Computed values

r²SCAN+rVV10 predicts that tantalum dioxyfluoride (Pnma) has a volume of 12 Å³ per atom.
HSE06 hybrid DFT gives Cs2LiAlF6 (Fm-3m) a volume of 16 Å³ per atom.
GGA-PBE predicts that PrPd3O4 (praseodymium palladium oxide) (Pm-3n) has a volume of 13 Å³ per atom.
r2SCAN meta-GGA predicts that Zn3MnS4 (zinc manganese sulfide) (P3m1) has a volume of 20 Å³ per atom.
r²SCAN+D4 predicts that Li2YBiI6 (lithium yttrium bismuth iodide) (P21/m) has a volume of 39 Å³ per atom.
r2SCAN meta-GGA gives HfFe3Ir8 intermetallic (P-62m) a volume of 14 Å³ per atom.
In the lab, LiBeH3 (Pnma) shows a volume of 6.30 Å³/atom (diffraction). r2SCAN meta-GGA gives LiBeH3 (lithium beryllium hydride) (Cc) a volume of 8 Å³ per atom.
r2SCAN meta-GGA gives Pt2PbBi intermetallic (P-6m2) a volume of 23 Å³ per atom.